{"compound": "grossite (CaAl4O7)", "measured": "volume = 12.42 Å³/atom (295 K, diffraction)", "method": "DFT (LDA)", "volume [Å³ per atom]": 12}
{"compound": "Te1 Zn1", "measured": "volume = 28.22 Å³/atom (diffraction)", "method": "DFT-PBEsol", "volume [Å³ per atom]": 28}
{"compound": "γ-Ge3N4", "method": "vdW-DF-cx", "volume [Å³ per atom]": 10}
{"compound": "In2 Te3", "space_group": "Imm2", "measured": "In2 Te3 (F-43m): volume = 35.18 Å³/atom (diffraction)", "method": "HSEsol", "volume [Å³ per atom]": 35}
{"compound": "Cl2 Mo1 O1", "space_group": "C2/m", "method": "DFT-PBEsol", "volume [Å³ per atom]": 20}
{"compound": "hexagonal La2O2S", "measured": "volume = 19.70 Å³/atom (diffraction)", "method": "DFT-PBEsol", "volume [Å³ per atom]": 19}
{"compound": "pyrite-type PtSb2", "space_group": "Pa-3", "measured": "volume = 22.28 Å³/atom (diffraction)", "method": "rVV10", "volume [Å³ per atom]": 24}
{"compound": "In2 O16 Rb2 Te6", "space_group": "P-1", "measured": "volume = 17.27 Å³/atom (298 K, diffraction)", "method": "LAK", "volume [Å³ per atom]": 18}
{"compound": "B2 C1 Ni2 Y1", "space_group": "I4/mmm", "method": "DFT (LDA)", "volume [Å³ per atom]": 10}
{"compound": "ilmenite FeTiO3", "space_group": "R-3", "measured": "volume = 10.53 Å³/atom (diffraction)", "method": "B3LYP", "volume [Å³ per atom]": 11}
{"compound": "Bi1 O9 Sm1 W2", "space_group": "Pnma", "measured": "volume = 14.09 Å³/atom (293 K, diffraction)", "method": "r2SCANh", "volume [Å³ per atom]": 14}
{"compound": "Bi2 Ca1 Mg2", "space_group": "P-3m1", "measured": "volume = 29.57 Å³/atom (173 K, diffraction)", "method": "SCAN", "volume [Å³ per atom]": 30}
{"compound": "corundum-type Mg4Nb2O9", "measured": "volume = 10.79 Å³/atom (diffraction)", "method": "PBE+D3", "volume [Å³ per atom]": 11}
{"compound": "Ce1 Pt1", "space_group": "Cmcm", "measured": "volume = 23.78 Å³/atom (diffraction)", "method": "RPBE", "volume [Å³ per atom]": 24}
{"compound": "B4 O7 Sr1", "space_group": "Pmn21", "measured": "volume = 8.37 Å³/atom (diffraction)", "method": "DFT-HSE06", "volume [Å³ per atom]": 8}
{"compound": "Ga3 Ge2 Nd3 O10 S3", "space_group": "P-62c", "method": "DFT-HSE06", "volume [Å³ per atom]": 15}
{"compound": "Pt1 Te1", "space_group": "R-3m", "measured": "volume = 22.65 Å³/atom (diffraction)", "method": "RPBE", "volume [Å³ per atom]": 25}
{"compound": "MnV2O4", "space_group": "Fd-3m", "measured": "volume = 11.04 Å³/atom (diffraction)", "method": "AM05", "volume [Å³ per atom]": 10}
{"compound": "Rh", "measured": "volume = 13.75 Å³/atom (diffraction)", "method": "revPBE", "volume [Å³ per atom]": 14}
{"compound": "Er-211 (BaEr2CuO5)", "measured": "volume = 13.53 Å³/atom (diffraction)", "method": "r2SCAN0", "volume [Å³ per atom]": 13}
{"compound": "Cl4 Se1", "space_group": "C2/c", "measured": "volume = 27.18 Å³/atom (diffraction)", "method": "vdW-DF2", "volume [Å³ per atom]": 29}
{"compound": "L12 HfRh3", "measured": "volume = 14.96 Å³/atom (diffraction)", "method": "HSE06+D3", "volume [Å³ per atom]": 14}
{"compound": "Ba1 Na1 O9 P3", "space_group": "P212121", "measured": "volume = 14.02 Å³/atom (diffraction)", "method": "r2SCAN+D4", "volume [Å³ per atom]": 14}
{"compound": "PtHg", "space_group": "P4/mmm", "measured": "volume = 16.88 Å³/atom (diffraction)", "method": "PBE0", "volume [Å³ per atom]": 18}
{"compound": "vulcanite CuTe", "measured": "volume = 22.45 Å³/atom (diffraction)", "method": "DFT-r2SCAN", "volume [Å³ per atom]": 24}
{"compound": "Br2 Co1", "space_group": "P-3m1", "method": "HSE06+D3", "remark": "D3 may have made this false", "volume [Å³ per atom]": 24}
{"compound": "K1 P3 Si2", "space_group": "C2/c", "measured": "volume = 22.44 Å³/atom (296 K, diffraction)", "method": "revTPSS", "volume [Å³ per atom]": 23}
{"compound": "beta-GeS2", "measured": "volume = 25.78 Å³/atom (diffraction)", "method": "DFT-r2SCAN", "volume [Å³ per atom]": 28}
{"compound": "siderite (FeCO3)", "space_group": "R-3c", "measured": "volume = 9.75 Å³/atom (diffraction)", "method": "HSE06+D3", "remark": "D3 may have made this false", "volume [Å³ per atom]": 10}
{"compound": "L12 ZrRh3", "measured": "volume = 15.14 Å³/atom (diffraction)", "method": "DFT-r2SCAN", "volume [Å³ per atom]": 15}
{"compound": "Th3P4-type La3Se4", "measured": "volume = 26.45 Å³/atom (diffraction)", "method": "BEEF-vdW", "volume [Å³ per atom]": 27}
{"compound": "CsCl-type TiFe", "measured": "volume = 13.18 Å³/atom (diffraction)", "method": "OFR2", "volume [Å³ per atom]": 13}